First-principles data

[GGA-PBEsol] BaNbS3 (#221): mean atomic volume = 22.4 A^3/atom
[GGA-PBEsol] In2B2Al3As7 (R3m): mean atomic volume = 21.7 A^3/atom
[r2SCAN meta-GGA] SrAuIn (#62): mean atomic volume = 26.3 A^3/atom
[rev-vdW-DF2] 4Hb-TaS2: mean atomic volume = 19.0 A^3/atom [measured: TaS2 (Fmm2): volume 35.06 Å³/atom (diffraction)]
[r2SCAN meta-GGA] Ni3AlSi2 (#123), at p = 2.5 GPa: mean atomic volume = 11.0 A^3/atom
[r²SCAN+D3(BJ)] C12H14N2O2Te4 (#14): mean atomic volume = 12.8 A^3/atom
[optB88-vdW] Ag8Ge (#139): mean atomic volume = 18.2 A^3/atom
[GGA-PBEsol] CsLiLaRuO6 (#216): mean atomic volume = 15.2 A^3/atom
[PET-OMat-S+D3(BJ) (machine-learned potential)] ordered GeTe0.5S1.5 (#5), -1% [010] uniaxial strain: mean atomic volume = 25.6 A^3/atom
[r2SCAN meta-GGA] Cu2MnGeS4 (#121), +2% (001) biaxial strain: mean atomic volume = 19.2 A^3/atom
[HSE06+D3(BJ)] C4H9Cl2F3O3PTeSb (#14): mean atomic volume = 13.0 A^3/atom
[HSE06 hybrid DFT] Ni4Cu5Al3 (#156): mean atomic volume = 11.7 A^3/atom
[DFT-LDA] W3ZrS8 (#187): mean atomic volume = 17.7 A^3/atom
[SevenNet-l3i5 (machine-learned potential)] Mg2Ni2Ga3 (C2/m): mean atomic volume = 15.5 A^3/atom
[GGA-PBEsol] AgIn2Bi (#160): mean atomic volume = 26.2 A^3/atom
[r²SCAN+rVV10] TiFe4Al8 (#139), at p = 5 GPa (remark: doubtful): mean atomic volume = 13.3 A^3/atom
[r2SCAN meta-GGA] Mo2IrAg2Pt3 (Pmm2), -1% uniaxial strain along [001]: mean atomic volume = 15.4 A^3/atom
[DFT-LDA] Ti2Au2AlIn (#115): mean atomic volume = 18.8 A^3/atom
[SevenNet-0 (machine-learned potential)] SrCd5Bi4 (#164), +0.5% [11-20] uniaxial strain (remark: doubtful: the cells may differ in a second way, such as a distortion that only some of them made, so their differences needn't come from the stated change): mean atomic volume = 32.4 A^3/atom
[GGA-PBEsol] Mn5Ge (#189): mean atomic volume = 10.8 A^3/atom
[GGA-PBEsol] MgPb4SSe4 (#87), at p = 1.5 GPa: mean atomic volume = 25.7 A^3/atom
[GGA-PBEsol] SbGaO2Se (#99): mean atomic volume = 16.3 A^3/atom
[r²SCAN+rVV10] HCl (#107), at p = 1.5 GPa: mean atomic volume = 16.4 A^3/atom [measured: HCl (Cmc21) at ambient pressure: volume 19.77 Å³/atom (diffraction)]
[SevenNet-0 (machine-learned potential)] Nb2Co2In (#127), +1.5% [100] uniaxial strain: mean atomic volume = 15.5 A^3/atom
[HSE06 hybrid DFT] Cd4HgS4Te (#8): mean atomic volume = 27.3 A^3/atom
[rev-vdW-DF2] ordered SnS0.5Te0.5 (#166): mean atomic volume = 28.2 A^3/atom
[GGA-PBEsol] AgNi2VS4 (#111), +2% (001) biaxial strain: mean atomic volume = 20.2 A^3/atom
[PET-MAD-S 1.6 (machine-learned potential)] Ca6AlSnO2 (#225), +1.5% (001) biaxial strain: mean atomic volume = 23.0 A^3/atom
[SevenNet-0 (machine-learned potential)] KMnC3N3 (#225): mean atomic volume = 15.9 A^3/atom [measured: KMnC3N3 (P21/c): volume 16.45 Å³/atom (293 K, diffraction)]
[GGA-PBEsol] Cu5Au5Sn2 (#3), at p = 2.5 GPa: mean atomic volume = 15.2 A^3/atom
[GGA-PBEsol] Mn3Si (#223): mean atomic volume = 10.6 A^3/atom [measured: Mn3Si (Fm-3m): volume 11.71 Å³/atom (diffraction)]
[GGA-PBEsol] La2Rh2PdSn3 (#38), +2% (001) biaxial strain: mean atomic volume = 23.2 A^3/atom